First-principles data

At the r2SCAN+U level, SrV3O8 (space group C2/m) shows a calculated least direct gap of 1.07 eV. At the hybrid DFT (HSE06) level, TbHBr2 (space group P63/mmc) (remark: 4f levels left out) shows a calculated least direct gap of 4.78 eV. At the hybrid DFT (HSE06) level, Li7Cu2N3 (space group R-3m) shows a calculated least direct gap of 1.68 eV. Experiment gives In3AlP4 (alloy, P63mc) a band gap of 2.05 eV (nanostructure, 300 K, cathodoluminescence). According to hybrid DFT (HSE06), In3AlP4 (space group P-43m) has a calculated least direct gap of 2.02 eV, a calculated band gap with spin-orbit coupling of 1.99 eV, a density of 4.24 g/cm³ and an energy above competing phases of 11 meV/atom. At the DFT (r2SCAN) level, Na3MoN3 (space group Cc) shows a calculated least direct gap of 1.86 eV. At the hybrid DFT (HSE06) level, Sr2TeF2 (space group I4/mmm) shows a calculated least direct gap of 3.47 eV, a calculated band gap with spin-orbit coupling of 3.07 eV, a density of 4.94 g/cm³ and an energy above competing phases of 27 meV/atom. At the hybrid DFT (HSE06) level, SbF3 (space group Ama2) shows a calculated least direct gap of 6.35 eV. As measured, Cd2Ge7O16 (P-4b2) has a density of 5.6 g/cm³. At the hybrid DFT (HSE06) level, Cd2Ge7O16 (space group P-4b2) shows a calculated least direct gap of 4.36 eV, a density of 5.52 g/cm³ and an energy above competing phases of -2 meV/atom.